Simulation summary

* ordered LiMg0.5Cd0.5P (P-4m2): HSE06 calculated E_gap 2.08 eV
* alpha-cristobalite SiO2, +1% equibiaxial strain in (100): HSE06 calculated smallest valence-to-conduction band gap at the same k-point 7.375 eV; vs measured: unstrained SiO2 (P42/mnm): optical gap 8.75 eV (single crystal, 290 K, optical absorption threshold)
* cinnabar-phase CdTe: LDA (remark: without LO-TO splitting) maximum zone-center phonon frequency (no LO-TO splitting) 177 1/cm; vs measured: CdTe (F-43m): highest zone-centre phonon 141 cm⁻¹ (Raman scattering)
* ZrSn2S3Se3 (P3m1): evGW0@r2SCAN calculated E_gap 1.01 eV
* In2B3As2Sb3 (Imm2): LDA electronic DOS in a window of about ±0.2 eV centered on the Fermi energy 0.161 states/eV per atom
* ZrSi2C3 (Imm2), +1.5% uniaxial strain along [010]: PET-OMAD-S (machine-learned potential) total energy per atom referenced to zero strain 1.609 meV atom⁻¹, axial stress under uniaxial loading (tensile positive) 2.720 GPa
* In5AlP4As2 (P3m1), +1.6% equibiaxial strain in (0001): HSE06 (remark: without LO-TO splitting) maximum zone-center phonon frequency (no LO-TO splitting) 426 1/cm
* LuGaO3 (R-3c): r2SCAN crystallographic density D_x 9.070 g cm⁻³, mean nearest-neighbor separation 2.000 Å, lattice parameter a 5.387 Å, c-axis length 12.79 Å, average of the 3 shortest interatomic distances from the Lu site 2.157 Å; vs measured: LuGaO3 (phase not stated): density 8.8 g/cm³